First-principles data

Ni3Fe2Co (Cm) by MEAM (force field) (remark: without LO-TO splitting) → highest optical phonon frequency at Γ 293 cm^-1
In$_{2}$AlAs$_{3}$ (Imm2) by PET-OMat-S+D3(BJ) (machine-learned potential) (remark: without LO-TO splitting) → highest optical phonon frequency at Γ 342 cm^-1
ZrInSn (Cmcm) by PET-MAD-S 1.6 (machine-learned potential) (remark: without LO-TO splitting) → highest optical phonon frequency at Γ 205 cm^-1
PbCrF$_{6}$ (I4/m) by GGA-PBEsol (remark: without LO-TO splitting) → highest optical phonon frequency at Γ 602 cm^-1
Ruddlesden-Popper Sr2TiO4 (I4/mmm), +3% uniaxial strain along [110] by GGA-PBEsol (remark: without LO-TO splitting) → highest optical phonon frequency at Γ 566 cm^-1 [experiment: unstrained Sr2TiO4 (I4/mmm): highest zone-centre phonon = 578 cm⁻¹ (powder, Raman)]
Ca$_{8}$Pd (Fm-3m) by HISS (remark: without LO-TO splitting) → highest optical phonon frequency at Γ 194 cm^-1
C$_{6}$H$_{15}$N$_{3}$O$_{7}$ (P2$_{1}$) by rVV10 (remark: without LO-TO splitting) → highest optical phonon frequency at Γ 3307 cm^-1
TiZn$_{2}$Al$_{5}$ (C2/m) by MACE-MPA-0 (machine-learned potential) (remark: doubtful; without LO-TO splitting) → highest optical phonon frequency at Γ 316 cm^-1